Simulation summary

DFT-PBEsol gives the (0 0 1) surface plane of ferruccite (NaBF4) (10.3 Å thick layer) an electron affinity (EA) of 1.51 eV.
HSE06@PBE gives ZnMg2O3(1 0 0) in C2/m (12.8 Å thick layer) an electron affinity (EA) of 2.43 eV.
LAK gives rock-salt ScN(0 0 1) in Fm-3m (6.8 Å thick layer) an electron affinity (EA) of 3.01 eV.
DFT-PBE predicts that NbNaS2(10-10) in P6_3/mmc (5.9 Å thick layer) has an electron affinity (EA) of 4.03 eV.
HSE06@PBE gives ZnMgO2(11-20) in P3m1 (6.6 Å thick layer) an electron affinity (EA) of 3.37 eV.
DFT-r2SCAN predicts that an atomically thin sheet of Bi2Te3 in R-3m (N = 3 layers) has an electron affinity (EA) of 4.36 eV. In experiments on Bi2Te3 (R-3m), the electron affinity is 5.2 eV.
DFT-PBE predicts that Pb3C2Ge(11-20) in P3m1 (8.0 Å thick layer) has an electron affinity (EA) of 4.13 eV.
DFT-PBEsol gives AlScN2(0 0 1) in I4_1/amd (6.3 Å thick layer) an electron affinity (EA) of 2.41 eV.
r2SCAN+rVV10 predicts that the (10-10) surface of cinnabar-type HgSe in P3121 (9.8 Å film) has an electron affinity (EA) of 4.60 eV.
DFT-PBEsol gives In5PAs4(1 0 0) in I-4m2 (6.4 Å thick layer) an electron affinity (EA) of 4.59 eV.
HSE03 predicts that an atomically thin sheet of BN in P-6m2 (N = 3 layers) has an electron affinity (EA) of 0.97 eV. In experiments on BN (cubic, F-43m), the electron affinity is -0.3 eV.
DFT-PBEsol predicts that Al3AsSb2(0 1 0) in Imm2 (19.0 Å thick layer) has an electron affinity (EA) of 4.35 eV.
DFT-PBEsol predicts that Zn3Cd2S5(11-20) in R3m (3.9 Å thick layer) has an electron affinity (EA) of 3.57 eV.
HSE06@PBE predicts that Ga2PAs(11-20) in P3m1 (5.9 Å thick layer) has an electron affinity (EA) of 4.31 eV.
HSE06@PBE predicts that the (110) surface of MgCdSe2 in Pmn21 (7.6 Å film) has an electron affinity (EA) of 4.26 eV.
DFT-r2SCAN gives a sheet of 2H-WS2 in P63/mmc (2 layers) an electron affinity (EA) of 3.95 eV. In the lab, WS2 (R3m) shows an electron affinity of 3.62 eV (film, 1 layer, inverse photoemission with UPS).
DFT-HSE06 predicts that B1 LiH(1 1 0) (11.4 Å thick layer) has an electron affinity (EA) of 0.90 eV.
DFT (LDA) gives B1 CsI(0 0 1) (11.4 Å thick layer) an electron affinity (EA) of 1.23 eV. In the lab, CsI (Pm-3m) shows an electron affinity of 0.1 eV.
DFT-PBE predicts that BAlN2(1 0 0) in Pmn2_1 (9.9 Å thick layer) has an electron affinity (EA) of 2.26 eV.
DFT-PBEsol gives the (001) surface of MgO in Fm-3m (12.5 Å film) an electron affinity (EA) of 1.23 eV. In the lab, MgO (rocksalt, Fm-3m) shows an electron affinity of 0.85 eV (300 K).
DFT-PBEsol predicts that an atomically thin sheet of Ga2SeS (remark: doubtful) has an electron affinity (EA) of 3.99 eV.
PBE+D3(BJ) predicts that an atomically thin sheet of GaTe in R3m (N = 4 layers) (remark: doubtful) has an electron affinity (EA) of 4.19 eV.
DFT-PBE gives Zn5Se2Te3(11-20) in R3m (4.2 Å thick layer) an electron affinity (EA) of 3.02 eV.
DFT-PBE predicts that the (11-20) surface of Ge3Si in P3m1 (9.9 Å film, hydrogen-capped) has an electron affinity (EA) of 3.42 eV.